Fe1 O6 Rb1 Si2 (P1)
functional: r2SCAN+U
theoretical direct band gap: 3.66 eV

Cd1 Cs1 In3 P4 (Cm)
functional: HSEsol
theoretical direct band gap: 1.13 eV
calculated density: 4.89 g/cm3
energy relative to competing phases: 37 meV/atom

NO2I (Pmmn)
functional: HSE
theoretical direct band gap: 2.57 eV

B1 Be1 F1 O2 (P6̄m2)
functional: HSE
theoretical direct band gap: 8.22 eV

fluorite-type SnO2 (Fm-3m)
functional: HSE
theoretical direct band gap: 3.34 eV
calculated density: 7.79 g/cm3
energy relative to competing phases: 306 meV/atom
lab value: SnO2 (P42/mnm): band gap 3.6 eV (bulk), density 6.95 g/cm³ (298 K)

Al1 Ba1 H1 Sn1 (P3m1)
functional: HSE
theoretical direct band gap: 1.63 eV
calculated density: 4.85 g/cm3

H1 Lu3 O10 Ta2 (Cc)
functional: r2SCANh
theoretical direct band gap: 4.96 eV
bandgap calculated with spin–orbit coupling (SOC): 4.74 eV
calculated density: 9.01 g/cm3
energy relative to competing phases: 48 meV/atom

CrNbO₄ (chromium niobate) (Pnc2)
functional: HSE
theoretical direct band gap: 3.61 eV
lab value: CrNbO4 (alloy, P42/mnm): band gap 2.39 eV (UV-vis diffuse reflectance)

Ba3 O9 W2 (R3̄c)
functional: r2SCAN+rVV10
theoretical direct band gap: 3.96 eV

Tl₂SeO₄ (thallium selenate) (P3̄m1)
functional: HSE
theoretical direct band gap: 4.10 eV

Ba1 Bi1 Cl6 K1 (P3̄1c)
functional: HSE
theoretical direct band gap: 5.14 eV

Cu3Hg2S2Cl3 (C2/m)
functional: HSE
theoretical direct band gap: 1.83 eV